Within rev-vdW-DF2, NiN6H12O4 [C2/m] is found to have a formation energy of -0.42 eV per atom.
Within DFT-PBE, MoSi2-type Hf2Cu [I4/mmm, no. 139] (remark: without LO-TO splitting) is found to have a highest optical phonon frequency at Γ of 156 cm⁻¹.
Within DFT-PBEsol, ordered Al0.75Ga0.25Sb [P-43m, no. 215] ((001)-plane biaxial strain: -2%) is found to have an E_strain of 6.262 meV/atom and an avg. in-plane stress (+ = tension) of -1.751 GPa.
Within MACE-MPA-0 (machine-learned potential), Ni5Cu3Al4 [P3m1, no. 156] (at 15 GPa) is found to have a cell volume per atom of 11.0 Å^3/atom.
Within BKS (force field), SiO2 (silicon dioxide) [P4_12_12, no. 92] (at 4 GPa) is found to have a cell volume per atom of 11.8 Å^3/atom. In experiments on SiO2 (P41212) at ambient pressure, the volume is 14.11 Å³/atom (10 K, diffraction).
Within DFT-PBE, GeSi4C4Sn [Imm2, no. 44] ((001)-plane biaxial strain: -1.5%) is found to have a calculated bandgap of 0.00 eV.
InAlP2 [P3m1] (+1% biaxial strain in the (0001) plane) was studied in GFN1-xTB (tight binding), where its E_strain equals 1.778 meV/atom and its avg. in-plane stress (+ = tension) equals 1.266 GPa.
Within DFT-PBEsol, PSbO4 [Cmmm, no. 65] is found to have a formation energy of -1.38 eV per atom.